First-principles data

When Al2 Pt2 Rh1 (P-3m1) is calculated with r2SCAN, the enthalpy of formation is -0.9 eV per atom. When Cd1 Pb3 Te4 (C2/m) is calculated with GFN1-xTB (tight binding), the minimum optical phonon frequency ω_min at the Γ point (imaginary modes negative) is 60.84 cm⁻¹. We ran MS1 on B1 Cu2 Rh4 Sc2 (I4/mmm) and found that its computed energy band gap is 0.0 eV. We ran HSE06 on Co2 Fe1 La1 (R-3m) and found that its enthalpy of formation is 0.0 eV per atom. We ran r2SCAN on silver diphosphide (P2₁/c) (+1% biaxial strain in the (100) plane) and found that its volume per atom is 19 A^3/atom. Experiment gives unstrained AgP2 (P21/c) a volume of 18.76 Å³/atom (diffraction). When Al2 Co3 Zn1 (P4/mmm) is calculated with AM05, the volume per atom is 11 A^3/atom. When Ni3 Y2 Zn1 (R-3m) is calculated with HISS+SOC, the volume per atom is 16 A^3/atom. We ran LDA on Al2 As3 Ga4 P3 (P-4m2) and found that its computed direct gap E_g,dir is 1.168 eV. We ran HSE06+D3(BJ) on Hf1 Mo1 S3 Te1 (P3m1) and found that its N(E) within ~0.2 eV of E_F is 0.446 states/eV per atom. When Ni3 Si2 Zr1 (P6/mmm) is calculated with HISS (remark: doubtful; without LO-TO splitting), the ω_max(Γ) is 461 cm⁻¹. When C1 N1 Nb2 W2 (I-4m2) is calculated with PBEsol, the N(E) within ~0.2 eV of E_F is 0.397 states/eV per atom, the Voigt–Reuss–Hill shear modulus is 168.5 GPa, the E_Hill is 426.3 GPa, the stiffness matrix element C11 is 642.3 GPa, the stiffness matrix element C12 is 127.4 GPa and the stiffness matrix element C13 is 186.2 GPa. When Mg2 Pd2 Sc1 (C2/m) is calculated with PET-OMAD-S (machine-learned potential), the bulk modulus B is 88 GPa. We ran HSE06 on Ca1 Ge1 Pt1 Si2 (I4mm) and found that its N(E) within ~0.2 eV of E_F is 0.227 states/eV per atom, its Voigt–Reuss–Hill shear modulus is 45.95 GPa, its E_Hill is 120.5 GPa, its stiffness matrix element C11 is 154.9 GPa, its stiffness matrix element C12 is 72.81 GPa and its stiffness matrix element C13 is 80.72 GPa. We ran HSE06 on Cd1 Mg3 Te4 (P-43m) (at 4 GPa) and found that its computed energy band gap is 3.0 eV. In the lab, Cd1 Mg3 Te4 (alloy, F-43m) shows a band gap of 2.8 eV (film). When LiAl2BiO6 (R3) is calculated with PBEsol, the volume per atom is 10 A^3/atom. We ran PET-MAD-S 1.6 (machine-learned potential) on TaVPd2Si4 (P4/mmm) (remark: without LO-TO splitting) and found that its ω_max(Γ) is 318 cm⁻¹.